MgTi2O2(PO4)2 [P21/c] was studied in GW (G₀W₀@r2SCAN), where its calculated least direct gap equals 6.11 eV, its quasiparticle weight at valence top equals 0.76 and its quasiparticle weight at conduction bottom equals 0.74. When MgTi2O2(PO4)2 (P21/c) is measured, the band gap is 3.37 eV (powder, diffuse reflectance). Within HSE06, Rb2Tb2ZrS6 [C2/m] (remark: 4f levels left out) is found to have a calculated least direct gap of 3.11 eV. Within r²SCAN, BaCuAg [P-6m2] is found to have an electrons per atom (filled shells, Ba 5p) of 6.0, a band centre from the Fermi level (filled shells, Ba 5p) of -14.12 eV, an electrons per atom (filled shells, Cu 3d) of 9.9, a band centre from the Fermi level (filled shells, Cu 3d) of -2.67 eV, an electrons per atom (filled shells, Ag 4d) of 9.9 and a band centre from the Fermi level (filled shells, Ag 4d) of -5.19 eV. Tl3Ni2PaO6 [C2/m] was studied in HSE06, where its calculated band gap equals 1.29 eV. Within r²SCAN, LaRhAs2 [R-3m] is found to have a permittivity at 633 nm (ε1) of 4.3 and a permittivity at 633 nm (ε2) of 20. Within r2SCAN+rVV10, RbGdZnS3 [Cmcm] is found to have a mean Bader charge (Rb) of 0.83 e, a mean Bader charge (Gd) of 1.93 e, a mean Bader charge (Zn) of 0.85 e and a mean Bader charge (S) of -1.20 e. Within r²SCAN, ScZrCS [P63mc] is found to have a mean interband ε2 from 800 to 2500 nm of 2.0. Cs6CaS4 [P63mc] was studied in r2SCAN+rVV10 shifted to the HSE06 gap, where its refractive index at long wavelengths equals 1.89, its electronic permittivity equals 3.57, its refractive index at 589 nm equals 1.96, its birefringence at long wavelengths equals 0.006, its birefringence at 589 nm equals 0.011 and its Abbe number equals 16.